Calculated properties

crystal & space group & case & theory & cell volume per atom [A^3/atom] & expt. \\
\hline
In$_{5}$P$_{2}$Bi$_{2}$Sb & C2 & -0.75% biaxial strain in the (001) plane & r²SCAN & 31.9 & - \\
6R-TaS$_{2}$ & - & -1.5% biaxial strain in the (0001) plane & r2SCAN+D3(BJ) & 18.7 & unstrained TaS2 (Fmm2): volume = 35.06 Å³/atom (diffraction) \\
orthorhombic PdSn & - & -0.8% uniaxial strain along [010] & PET-MAD-S 1.6 (machine-learned potential) & 19.5 & unstrained PdSn (Pnma): volume = 18.74 Å³/atom (diffraction) \\
intermetallic FeCoPt$_{2}$Ni$_{2}$ & P-6m2 & at 4 GPa & PBEsol & 12.1 & - \\
AgPS & Pnma & - & TM & 20.1 & - \\
L10 FeNi & - & - & PBEsol & 10.7 & volume = 11.49 Å³/atom (diffraction) \\
Au6InGe & Cmmm & - & r²SCAN & 18.5 & - \\
Hf2CN & Pmm2 & - & r2SCAN-L & 12.0 & - \\
Cs$_{2}$KRbMg$_{2}$Cd$_{2}$Sb$_{4}$ & Fmm2 & -1.2% uniaxial strain along [100] & PET-OMAD-S (machine-learned potential) & 33.6 & - \\
C9H6AuClN3PS3 & P-1 & - & HSE06+D3 & 14.5 & volume = 14.09 Å³/atom (100 K, diffraction) \\
In$_{2}$Al$_{4}$P$_{3}$Sb$_{3}$ & P-4m2 & - & r²SCAN & 26.4 & - \\
SnS2 & P21/c & - & HSE06+D3 & 29.4 & - \\